| crystal | space group | system | expt. | theory | remark | result |
|---|---|---|---|---|---|---|
| Tb4Ga2O9 (terbium gallium oxide) | P2_1/c, no. 14 | - | - | HSE | 4f levels left out | calculated min. direct gap 5.14 eV |
| hexagonal Mn5Si3 | P6_3/mcm, no. 193 | - | - | r²SCAN | - | bulk modulus 147 GPa |
| Li2H (lithium hydride) | R-3m, no. 166 | - | - | r²SCAN+D3 | - | heat of formation -0.29 eV/atom |
| zinc diarsenide | Pna2_1, no. 33 | - | ZnAs2 (P21/c): volume 23.29 Å³/atom (diffraction) | r²SCANh | - | cell volume per atom 23.3 Å^3/atom |
| OsIr3Al4 intermetallic | R-3m, no. 166 | - | - | r²SCAN | - | bulk modulus 255 GPa |
| LiMg4Cu4Ge4 | P-43m | - | - | r²SCAN+rVV10, from the optical spectrum | - | plasma frequency of the conduction electrons 5.91 eV |
| YMg3Rh | P21/m | - | - | anisotropic Eliashberg theory in r²SCAN | - | superconducting transition temperature from anisotropic Eliashberg theory in r2SCAN, including any correction for spin-orbit coupling 0.0 K |
| Hg4Fe2In3Cr3O16 | R-3m, no. 166 | temperature: 300, mass of: Hg, mass: 65.0 | - | Boltzmann equation in r²SCAN+U, with Hg's mass set to 65 | without scattering by spins | r2SCAN+U Boltzmann-transport lattice thermal conductivity κ_lat at 300 K, averaged over x, y and z, with the mass of one element artificially changed 4.24 W/(m·K); average κL without isotope scattering at 300 K (r2SCAN+U BTE, one element's mass changed) 4.25 W/(m·K) |
| TiSnO3 | P-31c | carriers: holes | - | HSE06 with spin-orbit coupling where it matters, averaged at 300 K, over all directions | - | average effective mass of holes with the HSE06 hybrid functional 0.48 m₀ |
| Ba3CaTe2S3 | P63/m | temperature: 600, bands: hse06, carriers: electrons, doping: 19 | - | AMSET without the carriers' screening of phonons (r²SCAN's bands fitted to HSE06's, with spin-orbit coupling) | - | S (AMSET, ne = 10¹⁹ cm⁻³, T = 600 K) -440 μV K⁻¹; maximum n-type power factor at 600 K (AMSET) 28.6 μW/(cm K²); maximum n-type power factor along the best axis at 600 K (AMSET) 85.8 μW/(cm K²); thermoelectric power factor (PF) anisotropy ratio, best/worst axis, with electron doping optimised for the best axis (AMSET, T = 600 K) 1000; peak dimensionless figure of merit for electron carriers at 600 K with an assumed phonon thermal conductivity κph 1.07 |
| LiIn2Al3S8 (lithium indium aluminum sulfide) | R3m, no. 160 | - | - | r²SCAN+rVV10 | - | cell volume per atom 19.5 Å^3/atom |
| AgCdP (silver cadmium phosphide) | F-43m, no. 216 | - | - | r²SCAN | - | magnetic moment per atom 0.00 Bohr magnetons per atom |
| (100) CsB2PO6 surface | C2/c, no. 15 | - | - | r²SCAN | - | surface formation energy 0.33 J m-2 |
| (211) lithium thiogallate surface | I-42d, no. 122 | - | - | r²SCAN+rVV10 | - | surface formation energy 0.83 J m-2 |
| Mn4Fe3 intermetallic | P6/mmm, no. 191 | - | - | r²SCAN | - | G-modulus 78 GPa; Young's modulus of elasticity 185 GPa |
| Na4WO5 | P21/c | - | - | r²SCAN | - | cell volume per atom 11.8 Å^3/atom |